| compound | symmetry | system | functional | remark | computed E_gap [eV] | measured |
|---|---|---|---|---|---|---|
| CuAu-ordered Al₀.₅Ga₀.₅N | - | m/n superlattice, m = 1, n = 1 | DD-r²SCANH | - | 4.80 | - |
| orthorhombic In1 La6 Sn3 | Pmm2 | - | HSE06 hybrid DFT | doubtful: it relaxed to a cell whose proportions differ from the given one's by over 8% | 0.00 | - |
| trigonal Ba2 Cd2 Sr1 | P-3m1 | - | HSE06 hybrid DFT | - | 0.00 | - |
| 2H β-gallium selenide | - | pressurized to 2 GPa | GW (G0W0 from HSE06) | - | 2.04 | GaSe (P63/mmc) at ambient pressure: band gap 2.0 eV |